Simulation summary

Task: estimate the LDA result for Hg₂Zn₂SeTe₃ (No. 156) ((101̄0) plane strained biaxially by -2.4%).
Answer: strain energy 8.691 meV atom⁻¹ and direction-averaged in-plane stress σip (positive for tension) -2.026 GPa

Q: What does HISS give for Nb₂ScSi (No. 123) (lattice fixed to that of ScNb₂Al)?
A: The density of electronic states g(E) within roughly 0.2 eV on either side of the Fermi level is 0.613 states/eV per atom.

Task: estimate the HSE06 result for IrGe2 (Pnnm).
Answer: density of electronic states g(E) within roughly 0.2 eV on either side of the Fermi level 0.290 states/eV per atom

Task: estimate the r2SCAN+D3(BJ) result for AuSrSi (No. 194) (remark: doubtful: it includes the strain energy of another functional's geometry).
Answer: E_form -0.70 eV/atom

Task: estimate the r2SCAN+SOC result for TiWNb₂C₄ (No. 8).
Answer: E_form -0.23 eV/atom

Q: What does PET-OMat-S (machine-learned potential) give for Hg₂MgTe₃ (No. 44)?
A: The average volume per atom is 36.0 Å3/atom.

Q: What does HSE06 give for In₅Cd (No. 123)?
A: The E_form is 0.01 eV/atom.

Task: estimate the PBEsol result for OsTi₃ (No. 71).
Answer: bulk modulus B 169 GPa

Task: estimate the SevenNet-l3i5 (machine-learned potential) result for ZrSc₂Mg₂ (No. 139) (remark: doubtful: it relaxed to a cell whose proportions differ from the given one's by over 8%).
Answer: VRH shear modulus G 18.38 GPa, aggregate Young's modulus Y (VRH) 48.63 GPa, elastic tensor component C11 71.58 GPa, elastic tensor component C12 28.72 GPa, elastic tensor component C13 35.98 GPa and elastic tensor component C33 68.10 GPa

Task: estimate the r2SCAN+D3(BJ) result for H₅NCl₂ (No. 44) (at 4 gigapascals).
Answer: average volume per atom 11.6 Å3/atom

Task: estimate the HSE06+D3(BJ) result for Hf₂ZrS₂Se₄ (No. 156).
Answer: bulk modulus B 44 GPa

Task: estimate the r2SCAN result for TaSi₄C₅ (No. 156).
Answer: average volume per atom 11.1 Å3/atom

Task: estimate the PBEsol result for RaTe₃ (No. 113).
Answer: average volume per atom 34.6 Å3/atom

Task: estimate the r2SCAN result for PdSe₂F (No. 20) (+3% [100] uniaxial strain, lateral dimensions fixed) (remark: without LO-TO splitting).
Answer: highest Γ-point phonon frequency 310 cm^-1

Task: estimate the HISS result for Sn₂GeC₅ (No. 6).
Answer: average volume per atom 15.5 Å3/atom

Task: estimate the LDA result for Ta3Co4Rh (Cmmm).
Answer: density of electronic states g(E) within roughly 0.4 eV on either side of the Fermi level 0.981 states/eV per atom

Task: estimate the LDA (VWN) result for MoPt2-type Ni₂V (+3% uniaxial deformation along [001]).
Answer: theoretical energy gap 0.00 eV

Task: estimate the HSE06 result for ZrBaSb₂O₈ (No. 164) (lattice fixed to that of BaZrP₂O₈).
Answer: theoretical energy gap 4.67 eV

Q: What does r2SCAN+D3(BJ) give for NbAu₃SeTe₃ (No. 160)?
A: The E_form is -0.27 eV/atom.

Task: estimate the PBEsol result for Sn₅S₂Se₃ (No. 166) (lattice fixed to that of Pb₅S₂Se₃) (remark: without LO-TO splitting).
Answer: highest Γ-point phonon frequency 200 cm^-1

Task: estimate the r2SCAN result for Na₂SiSeO₆ (No. 146) ((112̄0) plane strained biaxially by +2.25%) (remark: without LO-TO splitting).
Answer: highest Γ-point phonon frequency 772 cm^-1

Task: estimate the HSE06 result for Al₄Zn₂PdNiEu₂ (No. 38).
Answer: average volume per atom 19.7 Å3/atom

Q: What does PET-MAD-S 1.6 (machine-learned potential) give for CaMg2PAs (P3m1)?
A: The E_form is -1.14 eV/atom.

Q: What does M08-HX give for wurtzite SiGe (P63mc)?
A: The theoretical smallest valence-to-conduction band gap at the same k-point is 3.426 eV.

Q: What does r2SCAN give for TiSrO₃ (No. 11)?
A: The average volume per atom is 16.3 Å3/atom.
Experiment gives TiSrO3 (Pm-3m) a volume of 11.85 Å³/atom (diffraction).

Q: What does PBEsol give for Ag₂PdY₃ (No. 123) (lattice fixed to that of Y₃PdZn₂)?
A: The frequency of the lowest Γ-point optical mode (negative values denote imaginary frequencies) is 62.77 cm^-1.

Task: estimate the r2SCAN+rVV10 result for antiperovskite Sr3PbO (Pm-3m) (+1% biaxial strain in the (110) plane).
Answer: average volume per atom 27.6 Å3/atom
In the lab, unstrained Sr3PbO (Pm-3m) shows a volume of 27.32 Å³/atom (diffraction).

Q: What does rev-vdW-DF2 give for SnHfS₂Se₂ (No. 164) ((0001) plane strained biaxially by -1.5%)?
A: The theoretical energy gap is 0.00 eV.

Task: estimate the PBEsol result for W₂SrBa₂O₉ (No. 166).
Answer: average electron effective mass 0.88 m0

Q: What does PET-OMat-S (machine-learned potential) give for Ga₂AgLiS₄ (No. 121)?
A: The VRH shear modulus G is 23.55 GPa, the aggregate Young's modulus Y (VRH) is 61.44 GPa, the elastic tensor component C11 is 72.69 GPa, the elastic tensor component C12 is 49.31 GPa, the elastic tensor component C13 is 38.15 GPa and the elastic tensor component C33 is 74.76 GPa.

Task: estimate the vdW-DF3-opt2 result for BSi2As (I-42d) (at 1.5 GPa).
Answer: frequency of the lowest Γ-point optical mode (negative values denote imaginary frequencies) 143.9 cm^-1

Q: What does r2SCAN give for ZrS₂ (No. 29) (remark: without LO-TO splitting)?
A: The highest Γ-point phonon frequency is 375 cm^-1.
Experimentally, ZrS2 (1T trigonal, P-3m1) has a highest zone-centre phonon of 334 cm⁻¹ (300 K, micro-Raman spectroscopy).